{"compound": "cubic La2FeAlO6", "space_group": "No. 225", "system": "at p = 3 GPa", "method": "PBE", "largest on-site spin moment [μ_B]": 3.997}
{"compound": "tetragonal BaMnSb2", "space_group": "No. 139", "method": "RPBE", "largest on-site spin moment [μ_B]": 4.027, "measured": "ordered moment = 3.95 μB (for Mn, at 4 K, by neutron diffraction, on a single crystal)"}